We ran r²SCAN on AgNi2In (P4/mmm) and found that its ΔEf is 0.04 eV atom⁻¹.
When Tl2Ga2SSe3 (P3m1) is calculated with PET-OMAD-S+D3(BJ) (machine-learned potential), the mean atomic volume is 24.8 Å3/atom.
When BTaO4 (I41/amd) is calculated with SevenNet-0 (machine-learned potential), the ΔEf is -2.71 eV atom⁻¹.
We ran rev-vdW-DF2 on a 2D sheet of CoTe2 (two layers, parallel, Te over Te) and found that its lattice parameter along the a axis is 3.731 Å, its mean nearest-neighbour distance is 2.533 Å, its height difference Δz between the highest and lowest atoms is 8.732 Å and its centre-to-centre interlayer spacing is 6.010 Å.
We ran PBE on K2SeBr3Cl3 (R-3m) (2 + 2 superlattice) and found that its mean atomic volume is 31.9 Å3/atom.
We ran revPBE on CsRbCu2S4 (Amm2) (1 + 1 superlattice) and found that its calculated VBM–CBM gap is 0.87 eV.
We ran PBE+D3(BJ) on a sheet of GaSe (two layers, parallel, Se over Se) and found that its lattice parameter along the a axis is 3.773 Å, its mean nearest-neighbour distance is 2.468 Å, its height difference Δz between the highest and lowest atoms is 13.45 Å and its centre-to-centre interlayer spacing is 8.613 Å.
In experiments on Bi (R-3m), the volume is 35.07 Å³/atom (78 K, diffraction). We ran r²SCAN on α-Bi and found that its mean atomic volume is 36.7 Å3/atom.